HSE06+D3 run on GaTb4SbS9 in No. 41 (remark: 4f levels left out) finished: calculated minimum direct band gap = 3.13 eV [measured: band gap = 2.44 eV (orthorhombic)]
GGA-PBEsol run on orthorhombic WBi2O6 in No. 29 finished: calculated minimum direct band gap = 1.98 eV
G0W0@PBE run on VTl3S4 in No. 217, geometry: r2SCAN-rVV10 finished: calculated minimum direct band gap = 2.93 eV [measured: optical gap = 1.8 eV (optical transmittance edge)]
optB88-vdW run on NbS2Cl2 in C2/m finished: calculated minimum direct band gap = 1.34 eV
HSEsol run on Hg3AsS4Cl in No. 186 finished: calculated minimum direct band gap = 2.75 eV
r2SCANh run on rhombohedral perovskite CsGeI3, geometry: r2SCAN-rVV10 finished: calculated minimum direct band gap = 1.14 eV [measured: band gap = 1.6 eV]
G0W0@r2SCAN, plus r2SCAN's shift by spin-orbit coupling run on GaF3 in R-3c, on the r2SCAN structure finished: calculated minimum direct band gap = 10.22 eV [measured: band gap = 9.8 eV]
vdW-DF2 run on calcite CaCO3 in No. 167 finished: calculated minimum direct band gap = 5.10 eV